[r2SCAN] UIr₂Si₂ in P4/nmm, No. 129: highest magnetic moment on any atom = 2.17 Bohr magnetons, μ_0M_s = 0.00 T, absolute value of the spin polarization at EF = 0.0 %, energy by which FM order is favored over the best competing order = -41 meV per magnetic atom; vs experiment: ordered moment = 0.1 μB (for U, neutron diffraction)
[r2SCAN] Ti₂MnAl in Fm3̄m, No. 225: highest magnetic moment on any atom = 0.85 Bohr magnetons, μ_0M_s = 0.01 T, absolute value of the spin polarization at EF = 18 %